Calculated properties

Task: estimate the GGA-PBEsol result for HfTiO4 (space group P21/m) (+3.6% uniaxial strain along [010]).
Answer: energy relative to the unstrained cell 7.219 meV/atom and uniaxial stress, positive in tension 6.147 GPa

Q: What does MACE-MPA-0 (machine-learned potential) give for ordered Si0.5Ge0.5 (space group Pmma) ((010) plane strained biaxially by +1%)?
A: The volume is 22 Å³ per atom.

Task: estimate the GGA-PBE result for Sr2HgB2O6 (space group R-3m) (in the unit cell of Ba2HgB2O6).
Answer: mean electron effective mass 0.35 electron masses

Task: estimate the GGA-PBE result for Mg4OsN4 (space group P-43m).
Answer: spin polarisation near the Fermi level -20.55 % and largest spin moment on one atom 1.044 μB

Q: What does GGA-PBE give for Ga5AlN6 (space group P31m) ((0001) plane strained biaxially by -0.75%)?
A: The strain normal to the (0001) plane is 0.344 %.

Task: estimate the rigid-ion Morse (force field) result for ordered Ge0.5Si0.5O2 (space group Cmmm) ((001) plane strained biaxially by +1%).
Answer: energy relative to the unstrained cell 2.518 meV/atom and mean in-plane stress, positive in tension 4.418 GPa

Q: What does PBE+SOC give for an isolated sheet of Tl2O (strained +3% along both in-plane axes)?
A: The computed band gap is 1.1 eV.

Task: estimate the r2SCAN+rVV10 result for ordered Hf0.5Zr0.5SnO4 (space group Pmmm).
Answer: formation energy -2.9 eV per atom

Task: estimate the SevenNet-l3i5 (machine-learned potential) result for Sr2TiPbO6 (space group P4/mmm) (remark: without LO-TO splitting).
Answer: highest zone-center phonon frequency 704 cm⁻¹

Task: estimate the GGA-PBE result for rhombohedral AgBiSe2 (space group R-3m) ((11-20) plane strained biaxially by +1.2%).
Answer: lattice constant c 20.10 Å, density 7.706 g/cm³, mean distance to the nearest neighbour 2.909 Å, shortest distance from Bi to its first shell of neighbours 2.989 Å, longest distance from Bi to its first shell of neighbours 3.000 Å and strain normal to the (11-20) plane -1.138 %
In experiments on unstrained AgBiSe2 (P-3m1), the density is 7.95 g/cm³ (300 K, X-ray density). In experiments on unstrained AgBiSe2 (R-3m), a = 4.165, c = 19.793 Å (diffraction).

Q: What does GGA-PBEsol give for Hf2TiSnO8 (space group Immm) (ε_[010] = -0.75%, uniaxial)?
A: The volume is 12 Å³ per atom.

Task: estimate the r²SCAN result for NiAs-type CrTe ([11-20] axis strained by +2%, remaining dimensions unchanged).
Answer: mean distance to the nearest neighbour 2.877 Å, shortest distance from Te to its first shell of neighbours 2.877 Å and longest distance from Te to its first shell of neighbours 2.905 Å

Q: What does PET-OMAD-S (machine-learned potential) give for Al2SbAs (space group P-4m2)?
A: The bulk modulus is 58 GPa.

Task: estimate the GGA-PBEsol result for LaBi (space group Fm-3m).
Answer: density 8.212 g/cm³, mean distance to the nearest neighbour 3.276 Å, lattice constant a 6.553 Å and mean distance from the Bi site to its 6 nearest neighbours 3.276 Å
In experiments on LaBi (Fm-3m), a = 6.57 Å (NaCl type (B1)).

Task: estimate the GGA-PBE result for MgCd2HgSe4 (space group Amm2).
Answer: mean electron effective mass 0.04 electron masses

Task: estimate the GGA-PBEsol result for CdZn2S2Se (space group P3m1) ((0001) plane strained biaxially by -1.2%).
Answer: volume 22 Å³ per atom

Q: What does SevenNet-l3i5 (machine-learned potential) give for CdZnSnO4 (space group Pmma) (ε_[001] = +1.5%, uniaxial)?
A: The energy relative to the unstrained cell is 1.015 meV/atom and the uniaxial stress, positive in tension is 1.625 GPa.

Q: What does DFT-LDA give for rock-salt InAs (space group Fm-3m) (biaxially strained by +1.6% in the (111) plane, cell otherwise fixed)?
A: The density of states within about 0.2 eV of the Fermi level is 0.558 states/eV per atom, the mean Fermi velocity is 8.697 10⁵ m/s, the energy relative to the unstrained cell is 5.952 meV/atom and the mean in-plane stress, positive in tension is 2.548 GPa.

Task: estimate the r²SCAN result for MoNiSi (space group F-43m).
Answer: volume 14 Å³ per atom

Q: What does r²SCAN give for GeS2 (space group Pa-3)?
A: The density of states within about 0.4 eV of the Fermi level is 0.339 states/eV per atom.

Q: What does GGA-PBE give for PdAg3Cu2Sn2 (space group Pm) ((100) plane strained biaxially by -1%)?
A: The density of states within about 0.2 eV of the Fermi level is 0.293 states/eV per atom.

Q: What does EAM (force field) give for Al3FeCo2Ni2 (space group I4mm) (ε_[100] = +0.8%, uniaxial)?
A: The energy relative to the unstrained cell is 0.352 meV/atom and the uniaxial stress, positive in tension is 1.087 GPa.

Q: What does GGA-PBE give for ordered Ge0.25Si0.75 (space group P-4m2) ((001) plane strained biaxially by -4.5%)?
A: The lowest optical phonon at the zone centre (negative if imaginary) is 112.4 cm⁻¹.

Q: What does DFT-LDA give for ordered Hf0.5Zr0.5NiSi2 (space group Pm) ((001) plane strained biaxially by -3%)?
A: The volume is 13 Å³ per atom.